Calculated properties

Formula & experiment & Functional & Volume per atom [A^3/atom] \\
\hline
α-CaF$_{2}$ & volume 13.50 Å³/atom (100 K, diffraction) & AFQMC & 13.5 \\